Computed values

InB3N2P2 [P-6m2] by rev-vdW-DF2 (remark: doubtful) -> c lattice constant 13.44 Å
tetragonal Sr2TiHfO6 [I4/m] by DFT (PBE) (remark: doubtful) -> c lattice constant 8.142 Å, mean Hf-site bond distance (CN = 6) 2.088 Å
tetragonal Zn2CdPbO4 [P4mm] by rev-vdW-DF2 (remark: doubtful) -> c lattice constant 7.616 Å
tetragonal Cu2NiSnSe4 [I-4], +1% biaxial strain in the (110) plane by DFT (PBEsol) -> c lattice constant 11.30 Å, volumetric mass density 5.954 g/cc, average distance from each atom to its closest neighbor 2.357 Å, shortest center-to-vertex distance in the Sn coordination polyhedron 2.613 Å, maximum first-shell bond length around tin 2.629 Å, lattice strain perpendicular to the (110) planes -1.225 %; vs lab value: unstrained Cu2NiSnSe4 (I-4): a = 5.665, c = 11.34 Å (powder X-ray diffraction)
2H delafossite AuAlO2, +1% biaxial strain in the (0001) plane by DFT (PBEsol) (remark: doubtful) -> c lattice constant 12.23 Å
hexagonal TiC [P63/mmc], +2% biaxial strain in the (10-10) plane by DFT (PBEsol) -> c lattice constant 4.336 Å, volumetric mass density 4.145 g/cc, average distance from each atom to its closest neighbor 2.060 Å, shortest center-to-vertex distance in the C coordination polyhedron 2.060 Å, maximum first-shell bond length around carbon 2.168 Å, lattice strain perpendicular to the (10-10) planes -2.449 %; vs lab value: unstrained TiC (cubic, Fm-3m): density = 4.93 g/cm³ (293 K)
hexagonal BaZnCO3F2 [P63/m], -1.5% biaxial strain in the (10-10) plane by DFT (PBEsol) -> c lattice constant 9.626 Å, volumetric mass density 5.134 g/cc, average distance from each atom to its closest neighbor 1.744 Å, shortest center-to-vertex distance in the Zn coordination polyhedron 2.006 Å, maximum first-shell bond length around zinc 2.019 Å, lattice strain perpendicular to the (10-10) planes 1.247 %; vs lab value: unstrained BaZnCO3F2 (P63/m): a = 4.852, c = 9.854 Å (diffraction)
tetragonal BaCaTiO4 [I4mm], +1.6% biaxial strain in the (100) plane by DFT (PBEsol) -> c lattice constant 12.89 Å, volumetric mass density 4.845 g/cc, average distance from each atom to its closest neighbor 2.122 Å, shortest center-to-vertex distance in the Ba coordination polyhedron 2.535 Å, maximum first-shell bond length around barium 2.842 Å, lattice strain perpendicular to the (100) planes -0.864 %
rhombohedral CdZnSeTe [R3m], -2.4% biaxial strain in the (10-10) plane by DFT-LDA -> c lattice constant 20.54 Å, volumetric mass density 6.046 g/cc, average distance from each atom to its closest neighbor 2.525 Å, shortest center-to-vertex distance in the Zn coordination polyhedron 2.492 Å, maximum first-shell bond length around zinc 2.560 Å, lattice strain perpendicular to the (10-10) planes 2.578 %
hexagonal ScNi5 [P6/mmm], +2.4% biaxial strain in the (10-10) plane by DFT (PBE) -> c lattice constant 4.059 Å, volumetric mass density 7.052 g/cc, average distance from each atom to its closest neighbor 2.439 Å, shortest center-to-vertex distance in the Ni coordination polyhedron 2.357 Å, maximum first-shell bond length around nickel 2.459 Å, lattice strain perpendicular to the (10-10) planes -1.790 %; vs lab value: unstrained ScNi5 (P6/mmm): a = 4.69, c = 3.887 Å (diffraction)
trigonal Fe3PtSeTe3 [P3m1] by DFT (PBEsol) -> c lattice constant 10.23 Å
tetragonal Ti2CN [P4/mmm], -1.6% uniaxial strain along [100] by DFT (PBEsol) -> c lattice constant 4.258 Å, volumetric mass density 5.325 g/cc, average distance from each atom to its closest neighbor 2.112 Å, shortest center-to-vertex distance in the Ti coordination polyhedron 2.112 Å, maximum first-shell bond length around titanium 2.129 Å, average transverse strain 0.342 %
tetragonal Pb2FeNbO6 [P4/mmm], -0.75% biaxial strain in the (100) plane by DFT (PBEsol) -> c lattice constant 7.848 Å, volumetric mass density 8.942 g/cc, average distance from each atom to its closest neighbor 2.095 Å, shortest center-to-vertex distance in the O coordination polyhedron 1.957 Å, maximum first-shell bond length around oxygen 1.987 Å, lattice strain perpendicular to the (100) planes 0.533 %; vs lab value: unstrained PbNb0.5Fe0.5O3 (alloy, rhombohedral perovskite, R3m): density = 8.47 g/cm³ (ceramic, 298 K, X-ray density, X-ray diffraction)
tetragonal HfTaPtZn [P4mm] by r2SCAN meta-GGA (remark: doubtful) -> c lattice constant 5.833 Å, mean Hf-site bond distance (CN = 10) 2.859 Å
LuAl3O6 [R3], +2.25% biaxial strain in the (11-20) plane by DFT (PBE) -> c lattice constant 13.72 Å, volumetric mass density 5.744 g/cc, average distance from each atom to its closest neighbor 1.925 Å, shortest center-to-vertex distance in the Lu coordination polyhedron 2.145 Å, maximum first-shell bond length around lutetium 2.397 Å, lattice strain perpendicular to the (11-20) planes -1.580 %
rutile SnO2 [P42/mnm], +1.5% uniaxial strain along [100] by DFT (PBEsol) -> c lattice constant 3.199 Å, volumetric mass density 6.861 g/cc, average distance from each atom to its closest neighbor 2.067 Å, shortest center-to-vertex distance in the O coordination polyhedron 2.067 Å, maximum first-shell bond length around oxygen 2.069 Å, average transverse strain -0.566 %; vs lab value: unstrained SnO2 (P42/mnm): density = 6.95 g/cm³ (298 K); unstrained SnO2 (rutile, P42/mnm): a = 4.74, c = 3.19 Å
tetragonal HgBa2FeO4 [P4/mmm] by DFT (PBEsol) (remark: doubtful) -> c lattice constant 9.544 Å
tetragonal Zn3PbSn2P6 [P-4m2], -2.4% biaxial strain in the (100) plane by DFT (PBE) -> c lattice constant 16.68 Å, volumetric mass density 4.993 g/cc, average distance from each atom to its closest neighbor 2.413 Å, shortest center-to-vertex distance in the Pb coordination polyhedron 2.594 Å, maximum first-shell bond length around lead 2.611 Å, lattice strain perpendicular to the (100) planes 1.641 %
Ti4Al2CN [P-3m1], -3.6% biaxial strain in the (10-10) plane by DFT (PBEsol) -> c lattice constant 13.07 Å, volumetric mass density 4.484 g/cc, average distance from each atom to its closest neighbor 2.215 Å, shortest center-to-vertex distance in the C coordination polyhedron 2.048 Å, maximum first-shell bond length around carbon 2.093 Å, lattice strain perpendicular to the (10-10) planes 2.017 %; vs lab value: unstrained Ti2AlC0.5N0.5 (alloy, hexagonal, P63/mmc): density = 4.2 g/cm³ (polycrystal, experimental density)
rhombohedral CdCl2 [R-3m], +0.75% uniaxial strain along [1-100] by PBE+D3(BJ) -> c lattice constant 17.42 Å, volumetric mass density 4.047 g/cc, average distance from each atom to its closest neighbor 2.653 Å, shortest center-to-vertex distance in the Cd coordination polyhedron 2.653 Å, maximum first-shell bond length around cadmium 2.664 Å, average transverse strain -0.246 %; vs lab value: unstrained CdCl2 (C19, R-3m): a = 3.86, c = 17.5 Å; unstrained CdCl2 (hexagonal, R-3m): density = 4.047 g/cm³ (298 K)
trigonal Ga3AlAs3Sb [P3m1], -2.4% biaxial strain in the (10-10) plane by DFT (PBEsol) -> c lattice constant 13.15 Å, volumetric mass density 5.139 g/cc, average distance from each atom to its closest neighbor 2.448 Å, shortest center-to-vertex distance in the Ga coordination polyhedron 2.428 Å, maximum first-shell bond length around gallium 2.598 Å, lattice strain perpendicular to the (10-10) planes 1.692 %
tetragonal YC2 [I4/mmm], +1% biaxial strain in the (100) plane by DFT (PBE) -> c lattice constant 6.253 Å, volumetric mass density 4.417 g/cc, average distance from each atom to its closest neighbor 1.694 Å, shortest center-to-vertex distance in the C coordination polyhedron 1.304 Å, maximum first-shell bond length around carbon 1.304 Å, lattice strain perpendicular to the (100) planes -0.580 %; vs lab value: unstrained YC2 (CaC2 type, I4/mmm): density = 4.528 g/cm³; unstrained YC2 (I4/mmm): a = 3.661, c = 6.173 Å
LiAsF6 [R-3] by DFT (PBEsol) -> c lattice constant 13.19 Å, volumetric mass density 3.318 g/cc, average distance from each atom to its closest neighbor 1.804 Å, shortest center-to-vertex distance in the F coordination polyhedron 1.770 Å, maximum first-shell bond length around fluorine 1.770 Å; vs lab value: a = 5.016, c = 13.028 Å (powder XRD)
tetragonal HfZrGe2O8 [I-4], +3% biaxial strain in the (100) plane by DFT (PBE) -> c lattice constant 10.96 Å, volumetric mass density 6.800 g/cc, average distance from each atom to its closest neighbor 1.861 Å, shortest center-to-vertex distance in the O coordination polyhedron 1.803 Å, maximum first-shell bond length around oxygen 1.811 Å, lattice strain perpendicular to the (100) planes -2.207 %
Li2MgPb [P63/mmc], -1.2% biaxial strain in the (10-10) plane by DFT (PBEsol) -> c lattice constant 8.538 Å, volumetric mass density 4.700 g/cc, average distance from each atom to its closest neighbor 2.813 Å, shortest center-to-vertex distance in the Pb coordination polyhedron 2.792 Å, maximum first-shell bond length around lead 3.188 Å, lattice strain perpendicular to the (10-10) planes 0.482 %
tetragonal Pb2HfTiO6 [I4/m], +3% uniaxial strain along [100] by DFT (PBE) -> c lattice constant 8.097 Å, volumetric mass density 9.075 g/cc, average distance from each atom to its closest neighbor 2.132 Å, shortest center-to-vertex distance in the Pb coordination polyhedron 2.648 Å, maximum first-shell bond length around lead 3.109 Å, average transverse strain -0.794 %
rhombohedral Sc2InGaO6 [R3], -1% biaxial strain in the (11-20) plane by DFT (PBEsol) -> c lattice constant 13.84 Å, volumetric mass density 5.503 g/cc, average distance from each atom to its closest neighbor 2.008 Å, shortest center-to-vertex distance in the O coordination polyhedron 1.949 Å, maximum first-shell bond length around oxygen 2.278 Å, lattice strain perpendicular to the (11-20) planes 0.893 %
trigonal Ir2ZnSi2 [P-3m1], +1.5% biaxial strain in the (0001) plane by DFT (PBE) (remark: doubtful) -> c lattice constant 5.256 Å
trigonal In3GaAl2N6 [P3m1], +1% biaxial strain in the (10-10) plane by r2SCAN meta-GGA -> c lattice constant 16.54 Å, volumetric mass density 5.748 g/cc, average distance from each atom to its closest neighbor 1.997 Å, shortest center-to-vertex distance in the Al coordination polyhedron 1.887 Å, maximum first-shell bond length around aluminum 2.011 Å, lattice strain perpendicular to the (10-10) planes -0.769 %
tetragonal NaCuO [I4/mmm], -1.5% biaxial strain in the (100) plane by DFT (PBE) -> c lattice constant 4.675 Å, volumetric mass density 3.689 g/cc, average distance from each atom to its closest neighbor 2.017 Å, shortest center-to-vertex distance in the Cu coordination polyhedron 1.848 Å, maximum first-shell bond length around copper 1.850 Å, lattice strain perpendicular to the (100) planes 1.156 %; vs lab value: unstrained NaCuO (I4/mmm): a = 8.87, c = 4.67 Å (diffraction)
tetragonal MnCoPt6 [P4mm], +1% uniaxial strain along [100] by DFT (PBEsol) -> c lattice constant 7.686 Å, volumetric mass density 18.59 g/cc, average distance from each atom to its closest neighbor 2.703 Å, shortest center-to-vertex distance in the Co coordination polyhedron 2.681 Å, maximum first-shell bond length around cobalt 2.738 Å, average transverse strain -0.345 %
tetragonal Zr2Ag [I4/mmm], +1% uniaxial strain along [100] by DFT (PBE) -> c lattice constant 12.01 Å, volumetric mass density 7.455 g/cc, average distance from each atom to its closest neighbor 3.039 Å, shortest center-to-vertex distance in the Ag coordination polyhedron 3.039 Å, maximum first-shell bond length around silver 3.296 Å, average transverse strain -0.348 %; vs lab value: unstrained Zr2Ag (MoSi2 type, I4/mmm): a = 3.246, c = 12.004 Å